DFT results

trigonal tellurium by BLYP -> lattice constant a 5.234 Å, lattice constant c 5.914 Å; vs lab value: a = 4.457, c = 5.927 Å (trigonal (A8))
PbBi2S4 in Pnma by rVV10 -> lattice constant a 11.921 Å, lattice constant b 4.144 Å, lattice constant c 14.771 Å; vs lab value: a = 11.79, b = 4.1, c = 14.59 Å (diffraction, on the paper's own axes)
C15 LaRu2 by MS2 -> lattice constant a 7.624 Å; vs lab value: a = 7.703 Å (cubic Laves phase)
monoclinic tungsten trioxide in P2_1/c, No. 14 by DFT-HSE06 -> lattice constant a 7.424 Å, lattice constant b 7.658 Å, lattice constant c 10.777 Å, cell angle β 133.43 degrees; vs lab value: a = 7.297, b = 7.528, c = 7.68 Å (monoclinic, powder, P21/n setting, XRD Rietveld refinement, on the paper's own axes)
CuSiO3·H2O dioptase by LAK -> lattice constant a 14.653 Å, lattice constant c 7.806 Å; vs lab value: a = 14.698, c = 7.192 Å (diffraction)
D022 TaPd3 in I4/mmm, No. 139 by optB86b-vdW -> lattice constant a 3.899 Å, lattice constant c 8.003 Å; vs lab value: a = 3.89 Å (TiAl3 type (DO22))
AlOCl in Pmmn by revPBE (remark: it relaxed far from the starting structure) -> lattice constant a 3.192 Å, lattice constant b 3.690 Å, lattice constant c 10.122 Å; vs lab value: a = 3.61, b = 3.62, c = 7.67 Å (diffraction, on the paper's own axes)
perovskite lanthanum rhodate by rev-vdW-DF2 -> lattice constant a 5.809 Å, lattice constant b 7.889 Å, lattice constant c 5.478 Å; vs lab value: a = 5.7, b = 7.897, c = 5.524 Å (294 K, diffraction, on the paper's own axes)
Ba2SmInTe5 in Cmc21 by revTPSS -> lattice constant a 4.585 Å, lattice constant b 20.360 Å, lattice constant c 14.110 Å; vs lab value: a = 4.535, b = 20.151, c = 14.086 Å (153 K, diffraction, on the paper's own axes)
intermetallic LaIn3 in Pm-3m, No. 221 by PBE+D3 -> lattice constant a 4.725 Å; vs lab value: a = 4.739 Å
Na2Zn3(SeO3)4 in C2/c, No. 15 by vdW-DF3-opt2 -> lattice constant a 12.082 Å, lattice constant b 6.671 Å, lattice constant c 14.720 Å, cell angle β 90.63 degrees
tetragonal TiRh by OFR2 -> lattice constant a 2.929 Å, lattice constant c 3.388 Å; vs lab value: a = 4.173 Å (CuAu type)
antiferroelectric potassium cyanide by rVV10 -> lattice constant a 4.117 Å, lattice constant b 6.021 Å, lattice constant c 5.280 Å; vs lab value: a = 4.192 Å (5 K, neutron powder diffraction, on the paper's own axes)
sphalerite-type copper(I) fluoride by vdW-DF3-opt2 -> lattice constant a 4.819 Å
LiH in Fm-3m by DFT-HSE06 -> lattice constant a 3.988 Å; vs lab value: a = 4.08 Å (NaCl type, 298 K)
Tl2Ba2CaCu2O8 in I4/mmm by DFT (LDA) -> lattice constant a 3.763 Å, lattice constant c 29.444 Å; vs lab value: a = 3.855 Å (Tl-2212, single crystal, self-flux grown, nominal oxygen content)